Simulation summary

crystal	symmetry	system	observed	theory	remark	result
Hf2Ti5IrSi8	Pm	-	-	PET-OMat-S (machine-learned potential)	-	bulk modulus B0 152 GPa
GeSi3	P2/m	-1% [100] uniaxial strain	-	HSE06@PBE	-	calculated bandgap 0.7 eV
Pb3Hg3Zn2Se8	Cmm2	-	-	r2SCAN	without LO-TO splitting	highest optical phonon frequency at Γ 193 cm⁻¹
CrI3 (chromium triiodide)	-	2D sheet, in-plane strain: +3%, biaxial	-	PBE	-	magnetic moment per atom 0.8 μB/atom
Fe2VF9	P-3m1	-	-	PBE+U	-	atomic volume 15 Å³/atom
cubic perovskite BaRuO3	Pm-3m	-	BaRuO3 (R-3m): volume 13.78 Å³/atom (diffraction)	PBEsol	-	atomic volume 13 Å³/atom
RuCoNi2Si8	P4/mmm	-	-	PBE	-	formation enthalpy -0.4 eV per atom
Li2InScO4	P-3m1	-	-	MACE-MPA-0 (machine-learned potential)	-	lowest zone-center optical phonon frequency (negative if imaginary) -132.3 cm⁻¹
face-centered cubic gold	-	biaxially strained by +4.5% in the (001) plane	-	WC	-	D(E) averaged from about 0.2 eV below to about 0.2 eV above EF 0.296 states/eV per atom; average Fermi velocity 13.32 10⁵ m/s
AlCu	Pmmn	biaxially strained by +3.6% in the (010) plane	-	r2SCAN	without LO-TO splitting	highest optical phonon frequency at Γ 342 cm⁻¹
CaPbTi2O6	Amm2	-	-	PBE	doubtful	cell length c 9.263 Å
MgZn5S6	Cm	under uniaxial strain of +3% in the [001] direction, other dimensions fixed	-	PBE	-	E_strained − E_unstrained 5.483 meV atom⁻¹; applied uniaxial stress (σ > 0 for tension) 2.982 GPa
Fe5BiO8	R-3m	-	-	PBE+U	-	atomic volume 12 Å³/atom
B20 nickel monosilicide	P2_13	under uniaxial strain of +2.4% in the [001] direction, other dimensions fixed	-	PET-OMat-S (machine-learned potential)	-	E_strained − E_unstrained 4.164 meV atom⁻¹; applied uniaxial stress (σ > 0 for tension) 4.711 GPa
PbFCl-type SrFI	-	-	-	PBEsol	-	εs 8
LaLuAl2O6	R32	-2.4% biaxial strain in the (0001) plane	-	r2SCAN	-	length of lattice vector a 5.176 Å; cell length c 13.02 Å; ρ 7.652 g cm⁻³; average nearest-neighbour interatomic distance 1.953 Å; shortest O–X distance (X in the first shell) 1.859 Å; distance from O to its farthest first-shell neighbor 1.884 Å